| Crystal | Symmetry | System | Theory | Remark | Result | measured |
|---|---|---|---|---|---|---|
| CoNi | Pm-3m | - | PBEsol | - | magnetization M 1.1 Bohr magnetons per atom | Co0.5Ni0.5 (alloy, fcc, Fm-3m): saturation moment per atom = 1.173 μB (298 K) |
| In4Al2P3As3 | Pmm2 | -1% biaxial strain in the (001) plane | HSE06@PBE | - | computed direct band gap 1.397 eV | - |
| Cu6Ir3Pt | P-6m2 | at 4 GPa | r2SCAN+SOC | - | mean density of states in a window of roughly ±0.2 eV centred on E$_F$ 0.821 states/eV per atom | - |
| Na3LiS4 | P-6m2 | -3% uniaxial strain along [0001] | HSE06@PBE | - | computed energy gap 2.4 eV | - |
| Cu$_2$GaScO$_4$ | P-3m1 | at the lattice parameters of Cu$_2$GaAlO$_4$ | GW (G₀W₀@PBE) | - | computed energy gap 2.7 eV | - |
| GeZrO$_4$ | P2$_1$/m | - | PBE | - | cell volume per atom 12 Å³/atom | GeZrO4 (I41/a): volume = 10.41 Å³/atom (diffraction) |
| ordered Si$_{0.5}$Ge$_{2.5}$N$_4$ | Pm | - | PBE | - | computed direct band gap 2.179 eV | - |
| trigonal W₂SSeTe₂ | P3m1 | - | GLLB-SC | doubtful | electron effective mass 0.60 m₀ | - |
| YSc$_2$In$_2$N$_5$ | R3m | - | MACE-MPA-0 (machine-learned potential) | - | lowest optical-branch frequency at the BZ center (negative for an imaginary mode) 78.07 1/cm | - |
| cubic SrSnO3 | Pm-3m | at 2.5 GPa | PBEsol | - | cell volume per atom 13 Å³/atom | SrSnO3 (Pnma) at ambient pressure: volume = 13.07 Å³/atom (diffraction) |
| TiZrCN | P4/mmm | - | PBEsol | - | cell volume per atom 11 Å³/atom | - |
| lithium hexafluoroarsenate(V) | R-3 | - | PBE0@PBE | - | computed direct band gap 9.162 eV | - |
| Co$_2$PtNi$_5$ | Cmmm | - | MACE-MPA-0 (machine-learned potential) | - | lowest optical-branch frequency at the BZ center (negative for an imaginary mode) 114.9 1/cm | - |
| In$_2$AlP$_2$Sb | P3m1 | - | r2SCAN | - | cell volume per atom 27 Å³/atom | - |
| Li$_2$SbVO$_6$ | R-3 | - | LDA | doubtful | electron effective mass 1.41 m₀ | - |
| disilver selenide | I4/mmm | - | PET-OMat-S (machine-learned potential) | - | cell volume per atom 22 Å³/atom | Ag2Se (P212121): volume = 19.86 Å³/atom (290 K, diffraction) |
| B2 caesium chloride | - | - | GW (G₀W₀@PBE) | - | computed direct band gap 7.881 eV | band gap = 8.3 eV |
| Rb2KVO8 | I-42m | - | MACE-MPA-0 (machine-learned potential) | - | incompressibility 33 GPa | - |
| H2NiO2 | P-3m1 | at 2 GPa | r2SCAN+rVV10 | - | volumetric change -2.604 % | - |
| ordered Ge$_{0.25}$Sn$_{0.75}$O | P4mm | at 3 GPa | HSE06@PBE | - | computed direct band gap 0.643 eV | - |
| ReO3-type tungstic oxide | - | (110) biaxial strain, ε = +1.6% | PBE+rVV10L | without LO-TO splitting | maximum zone-center phonon frequency (no LO-TO splitting) 574 1/cm | - |
| ordered AlP$_{0.75}$As$_{0.25}$ | R3m | - | r2SCAN+D3(BJ) | - | lowest optical-branch frequency at the BZ center (negative for an imaginary mode) 73.35 1/cm | - |
| GaAl2N3 | P-3m1 | -1.2% biaxial strain in the (0001) plane | PBE | - | lattice strain Δd/d$_0$ of the (0001) planes 0.266 % | - |
| WS3 | Imma | -1% biaxial strain in the (010) plane | PBEsol | - | cell volume per atom 19 Å³/atom | - |
| tungsten(IV) sulfide | - | nanosheet, biaxial in-plane strain ε = +4% | HSE06 | - | computed energy gap 1.5 eV | - |
| Sr$_2$TiNbO$_6$ | P4/mmm | (001) biaxial strain, ε = -2% | PET-OMat-S (machine-learned potential) | - | energy relative to the unstrained structure 12.42 meV atom⁻¹; average in-plane stress (tensile positive) -8.033 GPa | - |
| InAlO$_3$ | R3m | (11-20) biaxial strain, ε = -2% | MACE-MPA-0 (machine-learned potential) | - | cell volume per atom 11 Å³/atom | - |
| Sr$_2$HfTiO$_6$ | I4/m | (001) biaxial strain, ε = +1.5% | MACE-MPA-0+D3(BJ) (machine-learned potential) | - | cell volume per atom 13 Å³/atom | - |
| Sr2HfZrO6 | P4/mmm | on the lattice of Ba2HfZrO6 | PBE | - | computed direct band gap 3.688 eV | - |
| InBPSb | R3m | at 3 GPa | PBEsol | - | a-axis lattice constant 3.852 Å; lattice constant c 19.40 Å; mass density 5.562 g/cm^3; average nearest-neighbor distance ⟨d$_{NN}$⟩ 2.168 Å; d$_{min}$(In–first shell) 2.459 Å; longest In–X distance (X = first-shell neighbor) 2.761 Å | - |
| potassium fluoride | Fm-3m | +1% axial strain in the [001] direction | revPBE+D3(BJ) | doubtful | hole effective mass (harmonic mean over directions) 2.926 m₀ | - |
| AlCu | P-6m2 | - | LDA | - | cell volume per atom 13 Å³/atom | AlCu (C2/m): volume = 14.03 Å³/atom (diffraction) |